First-principles data

Within r2SCAN+rVV10, triclinic Fe₂(CH₄N₂S)₂(NO)₄(S₂O₃) [P-1, #2] is found to have a largest atomic magnetic moment of 1.79 Bohr magnetons, a spontaneous magnetization of 0.00 T and an energy gain of the FM state over the most stable alternative spin configuration of -115 meV per magnetic atom.

Within r2SCAN+rVV10, orthorhombic LuNiO₃ is found to have a largest atomic magnetic moment of 1.32 Bohr magnetons, a spontaneous magnetization of 0.23 T and an energy gain of the FM state over the most stable alternative spin configuration of 12 meV per magnetic atom. In experiments on it, the ordered moment is 1.4 μB (for Ni, the larger of two Ni sites' moments, at 2 K, by neutron diffraction, on a powder).

Within r2SCAN+U, Sr7Cu8GeO16 [I4mm] is found to have a largest atomic magnetic moment of 0.56 Bohr magnetons, a spontaneous magnetization of 0.00 T and an energy gain of the FM state over the most stable alternative spin configuration of -134.2 meV per magnetic atom.

Within DFT (r2SCAN), trigonal Ni₅Cu₄ [P-3m1, #164] (remark: the magnetic order is undecided) is found to have a largest atomic magnetic moment of 0.83 Bohr magnetons, a spontaneous magnetization of 0.41 T, a magnitude of the spin polarisation of the Fermi-level density of states of 62 % and an energy gain of the FM state over the most stable alternative spin configuration of 1 meV per magnetic atom.

Within r2SCAN+rVV10, EuZnSn3 [I4mm] is found to have a largest atomic magnetic moment of 6.96 Bohr magnetons, a spontaneous magnetization of 0.00 T, a magnitude of the spin polarisation of the Fermi-level density of states of 0.00 % and an energy gain of the FM state over the most stable alternative spin configuration of -6.2 meV per magnetic atom.

CaCoOS [P63mc] was studied in r2SCAN+rVV10, where its largest atomic magnetic moment equals 2.14 Bohr magnetons, its spontaneous magnetization equals 0.00 T and its energy gain of the FM state over the most stable alternative spin configuration equals -42 meV per magnetic atom. Experimentally, CaCoOS (P63mc) has an ordered moment of 2.72 μB (for Co, 8 K, neutron powder diffraction).

Within r2SCAN+U, kusachiite (Bi₂CuO₄) is found to have a largest atomic magnetic moment of 0.65 Bohr magnetons, a spontaneous magnetization of 0.00 T and an energy gain of the FM state over the most stable alternative spin configuration of -7 meV per magnetic atom. When Bi2CuO4 (P4/ncc) is measured, the ordered moment is 0.93 μB (for Cu, 1.5 K, neutron powder diffraction).

ScFeC2 [P4/nmm] was studied in DFT (r2SCAN), where its largest atomic magnetic moment equals 2.13 Bohr magnetons, its spontaneous magnetization equals 0.00 T, its magnitude of the spin polarisation of the Fermi-level density of states equals 0.00 % and its energy gain of the FM state over the most stable alternative spin configuration equals -72 meV per magnetic atom.

Lu3Co11B4 [P6/mmm] was studied in DFT (r2SCAN) (remark: the magnetic order is undecided), where its largest atomic magnetic moment equals 1.96 Bohr magnetons, its spontaneous magnetization equals 0.60 T, its magnitude of the spin polarisation of the Fermi-level density of states equals 55 % and its energy gain of the FM state over the most stable alternative spin configuration equals 2 meV per magnetic atom.

triclinic Ba₁₅MoP₄₈ [P1, #1] was studied in r2SCAN+rVV10 (remark: the magnetic order is undecided), where its largest atomic magnetic moment equals 1.19 Bohr magnetons, its spontaneous magnetization equals 0.01 T and its energy gain of the FM state over the most stable alternative spin configuration equals 0.0 meV per magnetic atom.

rhombohedral Ti₃Nb₃Sn₂ [R32, #155] was studied in DFT (r2SCAN), where its largest atomic magnetic moment equals 0.34 Bohr magnetons, its spontaneous magnetization equals 0.14 T, its magnitude of the spin polarisation of the Fermi-level density of states equals 9 % and its energy gain of the FM state over the most stable alternative spin configuration equals 5 meV per magnetic atom.

tetragonal MnPd₁₄Sb [P4/mmm, #123] was studied in DFT (r2SCAN), where its largest atomic magnetic moment equals 4.23 Bohr magnetons, its spontaneous magnetization equals 0.00 T, its magnitude of the spin polarisation of the Fermi-level density of states equals 0.00 % and its energy gain of the FM state over the most stable alternative spin configuration equals -5 meV per magnetic atom.

InTi5N4 [P63/mmc] was studied in DFT (r2SCAN) (remark: the magnetic order is undecided), where its largest atomic magnetic moment equals 0.19 Bohr magnetons, its spontaneous magnetization equals 0.05 T, its magnitude of the spin polarisation of the Fermi-level density of states equals 17 % and its energy gain of the FM state over the most stable alternative spin configuration equals 1 meV per magnetic atom.

Within DFT (r2SCAN), orthorhombic Mg₃₂CrPt₁₆Sn₁₅ [Fmm2, #42] is found to have a largest atomic magnetic moment of 3.65 Bohr magnetons, a spontaneous magnetization of 0.04 T, a magnitude of the spin polarisation of the Fermi-level density of states of 1 % and an energy gain of the FM state over the most stable alternative spin configuration of 4 meV per magnetic atom.

Within DFT (r2SCAN), tetragonal Y₂Cu₂Cd [P4/mbm, #127] (remark: the magnetic order is undecided) is found to have a largest atomic magnetic moment of 0.04 Bohr magnetons, a spontaneous magnetization of 0.03 T and a magnitude of the spin polarisation of the Fermi-level density of states of 5 %.

KMn2N2 [I4/mmm] was studied in DFT (r2SCAN) (remark: the magnetic order is undecided), where its largest atomic magnetic moment equals 3.04 Bohr magnetons, its spontaneous magnetization equals 0.00 T, its magnitude of the spin polarisation of the Fermi-level density of states equals 0.00 % and its energy gain of the FM state over the most stable alternative spin configuration equals -281 meV per magnetic atom.